| crystal | space group | case | functional | remark | calculated energy band gap [eV] | experiment |
|---|---|---|---|---|---|---|
| HfTi3O8 | C2/m | - | HSE06 | - | 3.46 | - |
| MgMnSe2 | P4/mmm | under 10 GPa pressure | HSE06 | not the ground state; doubtful | 0.44 | - |
| Ca3Co2O6 | R-3c | - | PBEsol | - | 0.00 | Ca3Co2O6 (R-3c): band gap 1.55 eV (film, 100 nm, optical absorption) |
| RhGa2 | P4/mmm | - | PBEsol+DMFT | - | 0.00 | - |
| Sr2RuPbO6 | P4/mmm | - | LDA | - | 0.00 | - |
| Ba4N4ClF | C2 | - | PBEsol | - | 0.00 | - |
| ZrTiSn2Se2 | P4mm | - | SOGGA | - | 0.00 | - |
| CsK3S2 | I-42d | - | PBEsol | - | 2.12 | - |